FeGa (space group Cmcm) by DFT (r2SCAN) (remark: not the ground state) → volume per atom 13.2 Å³/atom; vs lab value: FeGa (R-3m): volume = 13.33 Å³/atom (diffraction)
Ge4S3Se (space group I4/mmm) by DFT (r2SCAN) → E$_f$ -0.14 eV atom⁻¹
Y$_2$ScInN$_4$ (space group Cmmm, #65), (001) in-plane biaxial strain of +2.4%, no out-of-plane cell relaxation by DFT-PBEsol → wavenumber of the lowest-lying optical phonon at the Brillouin zone centre (negative if imaginary) -25.74 cm-1
VNb$_2$Pt (space group P4$_2$/mmc, #131) by MS1 → electronic density of states near the Fermi level (within about 0.2 eV) 0.771 states/eV per atom, spin polarisation of the electronic states near the Fermi level 6.09 %, highest spin magnetic moment among all atomic sites 0.836 Bohr magnetons
CdSn$_4$Se$_4$Te (space group Imm2, #44), constrained to the CdZn$_4$Se$_4$Te lattice by DFT (r2SCAN) (remark: without LO-TO splitting) → highest phonon wavenumber at q = 0 (without LO–TO splitting) 301 cm-1
AgCuAl$_2$O$_4$ (space group P-6m2, #187), under biaxial strain of -2.4% in the (0001) plane by DFT-PBEsol (remark: without LO-TO splitting) → highest phonon wavenumber at q = 0 (without LO–TO splitting) 839 cm-1
ordered HgSe$_{0.25}$Te$_{0.75}$ (space group Amm2, #38) by DFT-PBEsol → K$_0$ 44 GPa
MoVTe$_4$ (space group P-6m2, #187), -4.5% strain along the [1-100] axis, no transverse cell relaxation by B3LYP → magnetic moment per atom 0.17 μB/atom